With MACE-MPA-0 (machine-learned potential), we obtain for Li2NbBiO6 (space group No. 148) a mean atomic volume of 11.9 Å^3/atom.
With revPBE, we obtain for a nanosheet of TiPt2TeSSe4 an electron affinity (EA) of 4.60 eV.
With rev-vdW-DF2, we obtain for BiBr3 (space group No. 12) a formation energy from the elements of -0.99 eV per atom. In experiments on BiBr3 (P21/c), the formation enthalpy is -66 kcal/mol (298 K).
Calculations on the Mg3SSeTe(11-20) surface (space group No. 156) (t_film = 4.2 Å) with r2SCAN meta-GGA yield an ionization potential of 6.43 eV.
With DFT (PBE), we obtain for a nanosheet of ordered GaSe0.5S0.5 (remark: doubtful) an ionization potential of 6.18 eV.
Calculations on the In2GaAlP4(11-20) surface (space group No. 156) (t_film = 6.1 Å) with DFT (PBEsol) yield an ionization potential of 5.55 eV.
Calculations on O_i^0 in MgSi2 (space group No. 166) (48-atom simulation cell, Mg-rich chemical potentials) with revPBE+D3(BJ) (remark: doubtful: it includes the strain energy of another functional's geometry) yield an energy of formation of -4.00 eV.
With rSCAN, we obtain for the cubic GaP(110) surface (t_film = 13.6 Å) an ionization potential of 5.64 eV. Measurements on it find an ionisation energy of 6.01 eV ((110) face).
With revTPSS, we obtain for the In2GaAs3(100) surface (space group No. 119) (t_film = 8.4 Å) an electron affinity (EA) of 3.90 eV.
Calculations on Zr_Hf in C15 HfW2 (space group No. 227) (1 of 8 replaced) with DFT (PBE) yield an average DOS within approximately ±0.4 eV of the Fermi level of 0.447 states/eV per atom.
Calculations on the rock-salt PbSe(110) surface (t_film = 13.1 Å) with SevenNet-l3i5 (machine-learned potential) yield a surface energy of 0.26 J/m2.
With DFT-LDA, we obtain for a nanosheet of HgPBr (space group No. 8) (3-layer) (remark: doubtful) an ionization potential of 3.71 eV.
Calculations on a nanosheet of RhAsI (space group No. 156) (3-layer) with PBE+D3(BJ) yield an average nearest-neighbor distance ⟨d_NN⟩ of 2.549 Å, a vertical distance between the top and bottom atoms of 13.54 Å and an average spacing between neighboring layers of 5.359 Å.
Calculations on the Al4PAs2Sb(11-20) surface (space group No. 160) (t_film = 8.2 Å) with DFT (PBE) yield a calculated minimum direct energy gap of 1.213 eV.
With DFT (PBEsol), we obtain for a nanosheet of TaSeSI2 an average nearest-neighbor distance ⟨d_NN⟩ of 2.535 Å, a vertical distance between the top and bottom atoms of 4.379 Å, a cell length a of 7.051 Å, a unit-cell edge length b of 11.74 Å and an average distance between Ta and its 9 nearest neighbours of 2.751 Å.
Calculations on CoPtGeSi (space group No. 4) with DFT (PBE) (remark: doubtful: it includes the strain energy of another functional's geometry) yield a formation energy from the elements of -0.22 eV per atom.
With PW91, we obtain for a (100) surface slab of PtPd (around 9 Å thick, {111} surface in the parent cubic setting) an average DOS within approximately ±0.2 eV of the Fermi level of 2.144 states/eV per atom.
With DFT (PBE), we obtain for the CsCl-type FeRh(110) surface (t_film = 8.5 Å) an average nearest-neighbor distance ⟨d_NN⟩ of 2.560 Å, a z_max − z_min of the slab's atomic positions of 6.466 Å and a shortest nearest-neighbor distance of 2.512 Å.
Calculations on a neutral Li vacancy (next to 8 Li) in Li3As (space group Fm-3m) (64-atom cell) with HSEsol yield a calculated widest DOS gap near the Fermi level E_F of 1.480 eV, a calculated E_LUMO − E_HOMO of 0.000 eV and a largest single-site spin moment (m_max) of 0.036 Bohr magnetons.
With PET-OMat-S (machine-learned potential), we obtain for LaCe2Ir9 (space group R3m) a VRH shear modulus G of 58.51 GPa, a Hill Young's modulus E_H of 159.4 GPa, a max. Γ phonon freq. (computed cell) of 223.7 cm^-1, an enthalpy of mixing ΔH_mix from the R-3m end members LaIr3 and CeIr3 of 7.948 meV per atom, a Poisson's ratio (Voigt–Reuss–Hill average) of 0.362 and a polycrystalline P-wave velocity of 4.083 km/s.
With DFT (PBEsol), we obtain for the alpha′-Ga2S3(010) surface (space group No. 9) (t_film = 6.4 Å) an electron affinity (EA) of 4.03 eV.
With HSE06@PBE, we obtain for cerussite (PbCO3) (space group Pnma) a calculated band-gap energy of 4.54 eV. Experiment gives PbCO3 (Pnma) a band gap of 4.4 eV.
Calculations on V_Si^0 (site 3 of 3) in ordered Ge0.7Si0.3 (space group No. 160) (30-atom simulation cell, Ge-rich chemical potentials) with DFT (PBE) yield an energy of formation of 2.53 eV.
With rVV10, we obtain for a nanosheet of orthorhombic GeS (5-layer) an electron affinity (EA) of 3.68 eV. As measured, GeS (Pnma) has an electron affinity of 4.11 eV (photoemission ionisation energy minus band gap).
Calculations on Mg5Pb (space group No. 189) with EAM (force field) yield a mean atomic volume of 23.6 Å^3/atom.
Calculations on the TaNbC(11-20) surface (space group No. 156) (t_film = 6.3 Å) with DFT (PBE) yield a surface energy of 3.32 J/m2.
With PW91, we obtain for the ZnSiN2(11-20) surface (space group No. 156) (t_film = 6.1 Å) (remark: doubtful: it includes the strain energy of another functional's geometry) a surface energy of 1.13 J/m2.
With DFT (PBEsol), we obtain for the PdAuSn8(010) surface (space group No. 21) (t_film = 5.8 Å) an average nearest-neighbor distance ⟨d_NN⟩ of 2.751 Å, a z_max − z_min of the slab's atomic positions of 2.752 Å and a shortest nearest-neighbor distance of 2.741 Å.
Calculations on V_C^0 (site 1 of 3) in LiBC5 (space group No. 38) (supercell size: 28 atoms) with DFT (PBEsol) yield an average DOS within approximately ±0.4 eV of the Fermi level of 0.096 states/eV per atom.
Calculations on HfTiC (space group No. 160) with SevenNet-0 (machine-learned potential) yield a lowest Γ-point phonon frequency excluding acoustic modes (imaginary reported as negative) of 186.1 cm^-1.
With PET-OMat-S (machine-learned potential), we obtain for Sb_Ge (site 1 of 5) in Si6CGe5 (space group No. 156) (1 of 15 replaced) a substitutional energy of 0.93 eV.
With MACE-MPA-0+D3(BJ) (machine-learned potential), we obtain for VAsO5 (space group P-1) (remark: doubtful: it relaxed to a cell whose proportions differ from the given one's by over 8%; without LO-TO splitting) an ω_max(Γ) of 1080 cm^-1.